DFT results

Compound & Symmetry & Case & measured & Method & Remark & Result \\
\hline
iron monoaluminide & Imma, orthorhombic & (110)-oriented surface, film thickness 9.6 Å & - & r2SCAN meta-GGA & - & magnetization M 1.22 μ_B/atom \\
BaCl$_6$InLi & P312, trigonal & neutral interstitial H, cell size N$_{atoms}$ = 27 & - & HSE06 hybrid DFT & - & maximum change in position of a host atom 0.914 angstrom \\
CdS$_3$SeZn$_3$ & P3m1, trigonal & neutral vacant S site (site 3 of 6), cell size N$_{atoms}$ = 48 & - & HSE06 hybrid DFT & - & computed largest gap near E$_F$ 1.867 eV; computed energy separation between the highest filled and lowest empty states 1.867 eV \\
TaSn2SSe5 & P3m1 & Pb substituting for Sn (next to 6 Se), 1 in 8 & - & r²SCAN+D3(BJ) & - & DOS within ~0.4 eV of E$_F$ 0.244 states/eV per atom \\
B$_2$CuRh$_5$Sc$_2$ & P4/mbm, tetragonal & - & - & HSEsol & - & DOS within ~0.4 eV of E$_F$ 0.311 states/eV per atom \\
MnNiSe$_2$ & P$\bar{3}$m1, trigonal & neutral Se on the Ni site, cell size N$_{atoms}$ = 36 & - & r2SCAN meta-GGA & - & avg. 1NN radial relaxation around the defect (+ outward, − inward) 0.112 angstrom; maximum change in position of a host atom 0.164 angstrom \\
Co$_3$GaMg$_2$ & P6$_3$/mmc, hexagonal & (10$\bar{1}$0)-oriented surface, film thickness 8.4 Å & - & DFT (PBEsol) & - & computed band-gap energy 0.00 eV \\
B$_6$CaCr$_2$ & Immm, orthorhombic & - & - & MACE-MPA-0 (machine-learned potential) & - & B$_0$ 231 GPa \\
M-yttrium tantalate & - & (110)-oriented surface, film thickness 9.5 Å & bulk YTaO4 (C2/c): band gap 5.0 eV (transmittance) & HSEsol & - & computed band-gap energy 5.31 eV \\
AgBr$_3$Pb & Pm, monoclinic & neutral vacant Br site (site 1 of 3), cell size N$_{atoms}$ = 35 & - & HSE06 hybrid DFT & - & computed largest gap near E$_F$ 1.754 eV; computed energy separation between the highest filled and lowest empty states 1.122 eV; total spin moment per cell 1 μB; maximum spin magnetic moment on a single atom 0.195 μB \\
NiRh$_2$Zn$_4$ & I4/mmm, tetragonal & substitutional Al on the Zn site, 1-in-16 replacement & - & PET-MAD-S 1.6 (machine-learned potential) & - & energy of substitution -0.96 eV \\
Cd$_4$Se$_5$TeZn$_2$ & Cm, monoclinic & - & - & HSE06 hybrid DFT & - & average nearest-neighbor distance around Zn (CN = 4) 2.554 angstrom \\
Pt$_3$Se$_{10}$SnZr & P3m1, trigonal & neutral vacant Se site (site 5 of 10), 45-site supercell, all Δμ = 0 relative to the elemental phases & - & rVV10 & - & E$_{form}$ 0.98 eV \\
HfTi3Zr4O4 & P3m1 & - & - & DFT (PBEsol) & - & B$_0$ 179 GPa \\
Be$_2$Hg$_9$MgS$_6$Te$_6$ & Cm, monoclinic & - & - & PET-OMat-S (machine-learned potential) & - & shear modulus (VRH average) 15.40 GPa; Young's modulus (Voigt–Reuss–Hill average) 41.14 GPa; Γ-point frequency of the computational cell's topmost phonon branch 541.9 cm^-1; excess enthalpy over a mechanical mixture of R3m BeHg$_3$S$_2$Te$_2$ and R3m MgHg$_3$S$_2$Te$_2$ -6.059 meV per atom; ν$_{VRH}$ 0.336; longitudinal wave speed c$_L$ in a polycrystal 3.052 km s⁻¹ \\
CuAu-ordered copper indium sulfide & - & substitutional Au on the In site, 1-in-8 replacement & - & HSE06 hybrid DFT & doubtful & total spin moment per cell 0.250 μB; maximum spin magnetic moment on a single atom 0.032 μB \\
Ag$_3$S$_6$Sc$_2$Y & P31m, trigonal & - & - & HSE06 hybrid DFT & - & crystal density 4.413 g/cm3; mean nearest-neighbour distance 2.539 angstrom; cell parameter a 6.700 angstrom; c-axis length 6.726 angstrom; average nearest-neighbor distance around Y (CN = 6) 2.731 angstrom; average nearest-neighbor distance around Sc (CN = 6) 2.601 angstrom \\
AlCuSSe & Ama2, orthorhombic & - & - & PET-MAD-S 1.6 (machine-learned potential) & - & B$_0$ 71 GPa \\
HfTi2GeO8 & Immm & (001) surface, 9.8 Å film & - & HISS & - & electron affinity (EA) 4.92 eV \\
Ag$_2$Au$_7$ & P$\bar{3}$1m, trigonal & neutral vacant Au site (next to 2 Ag and 10 Au), cell size N$_{atoms}$ = 27 & - & r²SCAN+SOC & doubtful & DOS within ~0.4 eV of E$_F$ 0.329 states/eV per atom \\
γ-molybdenum monocarbide & - & substitutional Cr on the Mo site, 1-in-18 replacement & - & HSE06 hybrid DFT & doubtful: it includes the strain energy of another functional's geometry & energy of substitution 1.88 eV \\
Zr2NbCN2 & I4/mmm & - & - & DFT (PBEsol) & - & volume 11.6 A^3/atom \\
BK$_3$P$_2$ & C2/c, monoclinic & (110)-oriented surface, film thickness 6.2 Å & - & HISS & - & computed band-gap energy 2.01 eV \\
AlB2-type YB2 & P6/mmm & - & - & TM & - & DOS within ~0.4 eV of E$_F$ 0.335 states/eV per atom \\
barium vanadium sulfide & - & slab model of the (110) surface, around 11 angstroms thick, outermost sulfur swapped out for selenium & - & DFT (PBEsol) & - & DOS within ~0.2 eV of E$_F$ 0.651 states/eV per atom; spin polarization near the Fermi level 67.65 %; maximum spin magnetic moment on a single atom 0.642 μB \\
C$_4$Nb$_3$Ti$_5$ & Cm, monoclinic & neutral vacant Ti site (site 1 of 4), cell size N$_{atoms}$ = 24 & - & HSE06 hybrid DFT & - & DOS within ~0.4 eV of E$_F$ 0.407 states/eV per atom \\
As$_2$Cu$_2$U & P$\bar{3}$m1, trigonal & substitutional Au on the Cu site, 1-in-12 replacement & - & DFT (PBEsol) & - & cell parameter a 4.022 angstrom; c-axis length 6.486 angstrom; average distance from the dopant site to its 4 nearest neighbors 2.553 angstrom; volume change per atom 1.248 % \\
Ba$_3$O$_8$P$_2$ & R$\bar{3}$m, rhombohedral & substitutional Sc on the Ba site (6-fold site), 16.7% Sc doping & - & HSE06 hybrid DFT & - & total spin moment per cell 1 μB \\
AsCaClZn & R$\bar{3}$m, rhombohedral & freestanding sheet, 1 layer thick & - & HSEsol & - & ionisation energy 5.29 eV \\
Al$_8$CuIr$_2$Pt & P422, tetragonal & - & - & r2SCAN meta-GGA & - & cell parameter a 5.954 angstrom; c-axis length 5.261 angstrom \\
Ga7PAs6 & Cm & neutral Ga vacancy (site 6 of 7), 42-atom cell & - & DD-PBE0 & doubtful & total spin moment per cell 3 μB \\
Ti2ZnAl3 & - & (100) film, about 8 Å thick (on the ordered crystal's own axes) & - & HSE06 hybrid DFT & - & DOS within ~0.2 eV of E$_F$ 0.330 states/eV per atom \\